PBEsol predicts that Na3AsSe4 in I-43m (on the lattice of Na3PSe4) has an avg. NN distance rNN of 2.580 Å and an average distance from the As site to its 4 nearest neighbors of 2.348 Å. r2SCAN predicts that Au3In4Sn2 in P-3m1 (+1.5% uniaxial strain along [0001]) has a mean density of states in a window of roughly ±0.2 eV centred on EF of 0.341 states/eV per atom, an E(ε) − E(0) of 1.138 meV/atom and a uniaxial stress σ (positive in tension) of 1.066 GPa. PBE gives Sr2PdO3 in Immm (+3.6% biaxial strain in the (001) plane, other dimensions held) a wavenumber of the lowest-lying optical phonon at the Brillouin zone centre (negative if imaginary) of -78.08 cm-1. r2SCAN+D4 gives Al4Se3S in P3m1 a calculated Eg^dir of 2.736 eV. LDA predicts that tetragonal zirconium oxysulfide (-0.75% biaxial strain in the (001) plane) has an average volume per atom of 13.0 Å^3/atom. As measured, unstrained ZrOS (P213) has a volume of 15.40 Å³/atom (diffraction). PBEsol gives FePt2Ni in P3m1 a calculated Eg of 0.00 eV. LDA predicts that Mn2FeCo in Pmmm (+1.5% biaxial strain in the (001) plane, other dimensions held) (remark: doubtful) has a mean density of states in a window of roughly ±0.2 eV centred on EF of 1.425 states/eV per atom. PBEsol gives thiospinel nickel cobalt sulfide (+1.6% uniaxial strain along [110]) a crystallographic density Dx of 5.184 g cm⁻³, an avg. NN distance rNN of 2.162 Å, a shortest S–X distance (X in the first shell) of 2.138 Å, a longest S–neighbour distance in the first coordination sphere of 2.224 Å and a mean transverse strain ε_trans of -0.527 %. PBE predicts that Ta4HfNbC2N4 in P3m1 (on the lattice of Ta4NbVC2N4) has a mean density of states in a window of roughly ±0.4 eV centred on EF of 0.430 states/eV per atom. MACE-MPA-0 (machine-learned potential) gives ZrVSiGe in Pmm2 (-1.2% biaxial strain in the (001) plane) (remark: doubtful: it relaxed to a cell whose proportions differ from the given one's by over 8%) an average volume per atom of 16.7 Å^3/atom. PBE gives Mg2SnSiO6 in R3 a bulk elastic modulus of 155 GPa. LDA gives Ba4MoWCr2O12 in I4/mmm (on the lattice of Sr4MoWCr2O12) a magnetic moment of 0.19 μB/atom.